Calculated properties

crystal & symmetry & case & experiment & method & remark & result \\
\hline
monoclinic CuRhF$_6$ & C2/m & C2/m order with 33% unlike pairs & - & r2SCAN & - & magnetization M 0.25 μB per atom \\
tetragonal CuLuP$_2$ & P4/nmm & - & - & HSE06 & - & density of electronic states g(E) within roughly 0.2 eV on either side of the Fermi level 0.141 states/eV per atom \\
rock-salt GaN & Fm-3m & +1.5% biaxial strain in the (110) plane & unstrained GaN (P63mc): volume 11.52 Å³/atom (diffraction) & N12 & - & V/N 9.4 Å³/atom \\
trigonal Hg$_2$Mg$_2$SSe$_3$ & P3m1 & - & - & r2SCAN & - & V/N 27.0 Å³/atom \\
WC-type MoN & P-6m2 & - & MoN (P63mc): shear modulus 190 GPa (ultrasonic sound velocities) & SevenNet-l3i5 (machine-learned potential) & - & Voigt–Reuss–Hill shear modulus 105.5 GPa; Young's modulus E in the Hill approximation 288.0 GPa; second-order elastic constant C$_{11}$ 481.2 GPa; second-order elastic constant C$_{12}$ 274.1 GPa; second-order elastic constant C$_{13}$ 258.8 GPa; second-order elastic constant C$_{33}$ 674.4 GPa \\
cubic Rh$_3$Pu & Pm-3m & - & volume 16.51 Å³/atom (diffraction) & LDA & - & V/N 14.9 Å³/atom \\
tetragonal Al$_5$AgTi$_4$ & P4/mmm & - & - & OFR2 & - & density of electronic states g(E) within roughly 0.2 eV on either side of the Fermi level 0.695 states/eV per atom \\
rhombohedral Ca$_3$SO$_6$ & R-3 & - & - & LAK & doubtful & harmonic average of the effective mass of holes over crystal directions 2.484 m_e \\
monoclinic Sc$_2$O$_3$ & C2/m & - & - & r2SCAN & - & shortest Sc–X distance (X in the first shell) 2.005 angstrom; maximum first-shell Sc–neighbour separation r$_{max}$ 2.353 angstrom \\
chalcopyrite CdGeAs$_2$ & - & - & band gap 0.54 eV (298 K) & N12 & - & computed E$_g$ 0.00 eV \\
trigonal Ge$_3$Si$_2$C & P3m1 & at 2 GPa & - & r2SCAN & - & volume change -2.030 % \\
rhombohedral C$_4$Cl$_3$CoO$_4$Pb & R3 & - & - & HSE06+D3(BJ) & - & computed minimum direct band gap 3.507 eV; Voigt–Reuss–Hill shear modulus 3.90 GPa; Young's modulus E in the Hill approximation 10.13 GPa; second-order elastic constant C$_{11}$ 13.80 GPa; second-order elastic constant C$_{12}$ 6.54 GPa; second-order elastic constant C$_{13}$ 3.92 GPa \\
rhombohedral Pd$_2$S$_3$ & R-3m & at 4.5 GPa & - & PBEsol+DMFT & - & largest persistent d-electron local moment in the paramagnet 0.029 μ_B; largest instantaneous d-shell moment m$_{inst}$ 1.001 μ_B; effective mass enhancement 1.031 \\
rhombohedral HfSn$_2$SiO$_6$ & R3 & - & - & HSE06 & - & computed E$_g$ 2.80 eV \\
orthorhombic CO$_2$ & Pnma & - & - & r2SCAN+rVV10 & - & computed E$_g$ 7.28 eV \\
high-temperature hexagonal Al$_2$BaO$_4$ & - & +2.4% uniaxial strain along [0001], other dimensions held & - & AK13 & doubtful & harmonic average of the effective mass of holes over crystal directions 2.495 m_e \\
monoclinic Nb$_4$Ta$_2$As$_3$N$_3$ & Cm & - & - & PET-OMAD-S (machine-learned potential) & - & heat of formation -0.72 eV atom⁻¹ \\
orthorhombic Ni$_4$PtMn$_2$Fe & Pmmm & - & - & PET-OMat-S (machine-learned potential) & not the ground state & lowest zone-centre optic mode frequency (negative when imaginary) 115.9 cm^-1 \\
tetragonal Ga$_5$IrTi & P4/mmm & - & - & PET-OMat-S (machine-learned potential) & - & Voigt–Reuss–Hill shear modulus 37.72 GPa; Young's modulus E in the Hill approximation 100.9 GPa; second-order elastic constant C$_{11}$ 166.4 GPa; second-order elastic constant C$_{12}$ 58.78 GPa; second-order elastic constant C$_{13}$ 80.75 GPa; second-order elastic constant C$_{33}$ 159.8 GPa \\
Mg4La2AuAg & Amm2 & Amm2 order with 44% unlike pairs & - & MS-PBEl & doubtful: it includes the strain energy of another functional's geometry & heat of formation -0.43 eV atom⁻¹ \\
triclinic CdZn$_3$Pt$_4$Hf$_4$ & P-1 & - & - & r2SCAN & - & density of electronic states g(E) within roughly 0.4 eV on either side of the Fermi level 0.372 states/eV per atom \\
tetragonal MgBa$_2$S$_2$Br$_2$ & I4/mmm & +2.4% biaxial strain in the (001) plane & - & SevenNet-0 (machine-learned potential) & - & V/N 31.6 Å³/atom \\
TaW6Ru & P4/mmm & - & - & r2SCAN+rVV10 & - & heat of formation 0.04 eV atom⁻¹ \\
tetragonal NiPb$_2$AsO$_6$ & I4/mmm & - & - & r2SCAN & - & magnetization M 0.00 μB per atom \\
tetragonal Cd$_2$Pd$_5$Mg & I4/mmm & - & - & r2SCAN & - & second-order elastic constant C$_{33}$ 147.6 GPa; second-order elastic constant C$_{44}$ 82.35 GPa; isotropic Poisson ratio (VRH) 0.365; longitudinal wave speed c$_L$ in a polycrystal 4.319 km/s; v$_t$ (polycrystal) 1.992 km/s; θ$_D$ from the mean sound velocity 264.8 K \\
cubic CoMoTaTi & F-43m & - & - & MACE-MPA-0 (machine-learned potential) & - & V/N 15.0 Å³/atom \\
rhombohedral LaClAt$_2$ & R3m & - & - & TASK & - & computed minimum direct band gap 2.858 eV \\
trigonal NiCo$_7$Ir$_2$ & P3m1 & - & - & r2SCAN-L & - & density of electronic states g(E) within roughly 0.2 eV on either side of the Fermi level 0.931 states/eV per atom; spin polarization near the Fermi level -34.10 %; largest single-site spin moment (m$_{max}$) 1.775 μ_B \\
rhombohedral InZnRh$_4$Sc$_2$ & R-3m & - & - & PBEsol & - & bulk modulus K 170 GPa \\
cubic InSrPbSbO$_6$ & F-43m & on the lattice of PbSrBiSbO6 & - & r2SCAN & - & electron effective mass 0.21 m_e \\
trigonal W$_3$TaS$_7$Te & P3m1 & -1.5% uniaxial strain along [11-20] & - & rev-vdW-DF2 & - & density of electronic states g(E) within roughly 0.4 eV on either side of the Fermi level 0.239 states/eV per atom; strain energy 2.967 meV/atom; uniaxial stress (tension positive) -3.231 GPa \\
rhombohedral Cr$_2$MnSiSe$_6$ & R3 & +2% biaxial strain in the (0001) plane & - & MS-PBEl & - & computed E$_g$ 0.28 eV \\